Calculated properties

formula  symmetry  case  functional  remark  result  experimental value
KTlPdCl3Br  Pm  -  vdW-DF-cx  -  maximum zone-centre phonon frequency ω$_{max}$ of the modelled cell 321.5 cm^-1; mixing energy relative to Tl$_2$PdCl$_3$Br and K$_2$PdCl$_3$Br in the Amm2 structure 1.383 meV per atom  -
Gd$_3$As$_2$Bi  P-3m1  -  hybrid DFT (HSE06)  -  lowest ω$_{opt}$(Γ) (< 0 if imaginary) 72.12 cm^-1  -
Ag$_2$Te  P6$_3$/mmc  -  PET-OMAD-S (machine-learned potential)  -  cell volume per atom 24.3 Å3/atom  Ag2Te (P21/c): volume = 22.56 Å³/atom (297 K, diffraction)
HgNiYGe$_2$  I-4m2  -  HISS  without LO-TO splitting  maximum zone-center phonon frequency (no LO-TO splitting) 292 cm^-1  -
tI16-B$_2$CO  -  10 GPa  DFT (r2SCAN)  -  unit-cell edge length a 3.667 Å; c 7.394 Å; calculated density 3.315 g/cc; ⟨d$_{NN}$⟩ 1.573 Å; shortest O–neighbor distance in the first coordination shell 1.634 Å; longest O–X distance (X = first-shell neighbor) 1.634 Å  -
BaCaLa2Ir  P4/mmm  -  PET-OMAD-S (machine-learned potential)  -  cell volume per atom 36.7 Å3/atom  -
spinel Ni$_2$GeO$_4$  -  8 GPa  PBEsol+DMFT  -  largest lasting magnetic moment of any d shell in the paramagnetic regime 1.865 μB; largest instantaneous d-electron local moment 1.901 μB  -
AuLuO$_2$  P6$_3$/mmc  -  DFT (PBEsol)  -  calculated bandgap energy 2.38 eV  -
stannite-type SnZnCu$_2$S$_4$  -  -  DFT (r2SCAN)  -  lowest ω$_{opt}$(Γ) (< 0 if imaginary) 75.22 cm^-1; lattice thermal conductivity at room temperature, averaged over x, y and z 9.796 W m-1 K-1; κ$_L$ (⊥ c, 300 K) 10.02 W m-1 K-1; phonon thermal conductivity along the c-axis at room temperature 9.346 W m-1 K-1; average lattice thermal conductivity of the isotopically pure crystal at room temperature 9.924 W m-1 K-1  thermal conductivity = 3 W/(m K) (300 K, measured total conductivity of a poor electrical conductor)
ZrGe  F-43m  -  MACE-MPA-0 (machine-learned potential)  -  ΔE relative to Fm-3m 979.9 meV per atom  -
MnCs$_2$I$_5$Br  I4mm  -  DFT (PBEsol)  -  net magnetic moment μ 0.34 μ_B/atom  -
MoP  Fm-3m  -  PET-OMAD-S (machine-learned potential)  -  cell volume per atom 14.7 Å3/atom  MoP (P-6m2): volume = 14.35 Å³/atom (diffraction)
In2TiF6  C2/m  -  DFT (r2SCAN)  doubtful: it relaxed to a cell whose proportions differ from the given one's by over 8%; without LO-TO splitting  maximum zone-center phonon frequency (no LO-TO splitting) 595 cm^-1  -
MoHgO$_4$  C2/c  +0.8% [100] uniaxial strain  DFT (r2SCAN)  -  energy difference ΔE with respect to the unstrained lattice 0.401 meV per atom; longitudinal stress in uniaxial tension (+) or compression (−) 1.187 GPa  -
PdCs$_2$Cl$_4$  P4/mmm  -  hybrid DFT (HSE06)  -  calculated bandgap energy 3.42 eV  -
NaMgAgF6  P312  -  SCAN  doubtful: the cells may be in different spin or electronic states, so their differences needn't come from the stated change  calculated bandgap energy 0.00 eV  -